Computed values

orthorhombic LaTaO4, (100) plane strained biaxially by -3% by DFT-HSE06 → volume 13.1 Å³/atom; vs observed: unstrained LaTaO4 (Cmc21): volume 13.72 Å³/atom (diffraction)
ZnGeSe2 in P3m1 by PBEsol on HSE06 bands with spin–orbit coupling → electron mobility at 300 K (mean over directions) 113.7 cm²/(V s), electron mobility at 300 K (in the basal plane) 161.9 cm²/(V s), electron mobility at 300 K (along c) 17.25 cm²/(V s), hole mobility at 300 K (mean over directions) 38.42 cm²/(V s), hole mobility at 300 K (in the basal plane) 38.77 cm²/(V s), hole mobility at 300 K (along c) 37.72 cm²/(V s)
Rb2YScSe4 in P2/m, +1.2% uniaxial strain along [001] by DFT-PBEsol (remark: without LO-TO splitting) → top optical phonon 244 cm-1
B3P2Sb in P3m1, +0.75% biaxial strain in the (0001) plane by AM05 → volume 13.8 Å³/atom